Formula; Space group; Case; Method; Remark; Result; experiment
ordered In0.5Al0.5P0.5Sb0.5; #160; +4.5% biaxial strain in the (0001) plane; PBE; -; "lattice constant a 4.451 Å; lattice constant c 20.82 Å; density 4.108 g/cm³; mean distance to the nearest neighbour 2.620 Å; shortest distance from P to its first shell of neighbours 2.584 Å; longest distance from P to its first shell of neighbours 2.636 Å"; -
Mg2CeLa; #225; +0.5% biaxial strain in the (001) plane; PBEsol; doubtful; "density of states within about 0.2 eV of the Fermi level 2.622 states/eV per atom; spin polarisation near the Fermi level 58.58 %"; -
ordered Cd0.5Zn0.5Se; #160; -; PBEsol+D3; -; bulk modulus 63 GPa; -
ordered Si2.5Ge0.5N4; #9; -; PBEsol; -; volume 10.8 Å³ per atom; -
ScNbS3; R-3; -; PET-OMAD-S (machine-learned potential); -; formation energy -1.50 eV per atom; -
GaB2N2P; #156; -; PW91; -; calculated band gap 0.66 eV; -
ReB2-type WB2; #194; -; PBE; doubtful: it includes the strain energy of another functional's geometry; formation energy -0.39 eV per atom; -
Bi3SbTe6; #160; -1.6% biaxial strain in the (0001) plane; PBE+D3(BJ); -; "lattice constant a 4.289 Å; lattice constant c 61.35 Å; density 7.719 g/cm³; mean distance to the nearest neighbour 3.070 Å; shortest distance from Te to its first shell of neighbours 3.004 Å; longest distance from Te to its first shell of neighbours 3.227 Å"; -
Cs2FCl; R-3m; -; PET-MAD-S 1.6 (machine-learned potential); -; formation energy -2.55 eV per atom; -
HfSnC2; #8; +3% shear strain between [010] and [001]; PET-OMAD-S+D3(BJ) (machine-learned potential); -; "energy relative to the unstrained cell 3.080 meV/atom; shear stress 2.136 GPa"; -
Al2NP; #160; +0.8% uniaxial strain along [1-100]; r²SCAN+D3(BJ)-ATM; -; volume 14.9 Å³ per atom; -
MgSnN2; P3m1; -; PET-OMat-S+D3(BJ) (machine-learned potential); -; elastic constant C44 49.90 GPa; -
Mn3Co3Ga2N2; Pmmm; -; PBEsol; -; "lattice constant a 3.701 Å; lattice constant b 3.713 Å; lattice constant c 7.403 Å; density 8.310 g/cm³; mean distance to the nearest neighbour 1.997 Å; shortest distance from Co to its first shell of neighbours 1.838 Å"; -
FeS; #194; -; CHGNet 0.3.0 (machine-learned potential); without LO-TO splitting; highest zone-center phonon frequency 275 cm⁻¹; -
K2HgO2; #139; -0.5% uniaxial strain along [110]; PET-OMat-S (machine-learned potential); -; volume 22.5 Å³ per atom; unstrained K2HgO2 (I4/mmm): volume 21.42 Å³/atom (diffraction)
MnFeNiO4; #74; +1.6% uniaxial strain along [100]; vdW-DF2; -; net magnetic moment 0.14 μB per atom; -
ZrFeH2; #63; -; r2SCAN; -; "density of states within about 0.4 eV of the Fermi level 0.341 states/eV per atom; largest spin moment on one atom 2.133 μB"; -
HfZrTi2W8; P3m1; +2.4% biaxial strain in the (0001) plane; r2SCAN; -; calculated band gap 0.00 eV; -
CdSbS2Br; #12; +1.5% uniaxial strain along [100]; r2SCAN; -; calculated band gap 1.88 eV; -
HgSnSe2; R-3m; -; LDA; -; volume 23.7 Å³ per atom; -
WSSe; -; sheet, +2% biaxial strain in its plane; RPBE; without LO-TO splitting; highest zone-center phonon frequency 389 cm⁻¹; -
HfGeO4; #115; -; PBE; doubtful; hole mass (harmonic mean over directions) 1.682 m_e; -
ZnSnO3; #160; -1.2% biaxial strain in the (0001) plane; rev-vdW-DF2; -; lowest optical phonon at the zone centre (negative if imaginary) 112.2 cm⁻¹; -
CdPd; Pm-3m; -; LDA; -; "density of states within about 0.2 eV of the Fermi level 0.378 states/eV per atom; mean Fermi velocity 8.335 10⁵ m/s; elastic constant C11 156.2 GPa; elastic constant C12 158.1 GPa; elastic constant C44 89.63 GPa"; -
In3NPAs; #156; +1.5% biaxial strain in the (0001) plane; PET-OMAD-S (machine-learned potential); -; "energy relative to the unstrained cell 3.993 meV/atom; mean in-plane stress, positive in tension 1.829 GPa"; -
ordered Ga1.5In0.5O3; #146; -; PBEsol; doubtful: it includes the strain energy of another functional's geometry; formation energy -1.83 eV per atom; -
MnZrO3; #148; -1.6% uniaxial strain along [1-100]; PET-OMat-S (machine-learned potential); -; "energy relative to the unstrained cell 1.737 meV/atom; uniaxial stress, positive in tension -2.727 GPa"; -
SrAl2SnO6; #155; on the lattice of BaAl2SnO6; PBEsol; -; mean electron effective mass 0.23 electron masses; -
B2 RhAl; Pm-3m; -; LDA; -; bulk modulus 226 GPa; -
Si; -; -; WC; -; volume 20.1 Å³ per atom; volume 20.02 Å³/atom (diffraction)
Pb2HfTiO6; P4mm; -; MACE-MPA-0 (machine-learned potential); -; "elastic constant C11 240.1 GPa; elastic constant C12 75.12 GPa; elastic constant C13 80.41 GPa; elastic constant C33 104.3 GPa; elastic constant C44 -125.6 GPa"; -
Ni4SiGe3; Pmn21; +3% uniaxial strain along [001]; LDA; -; volume 12.6 Å³ per atom; -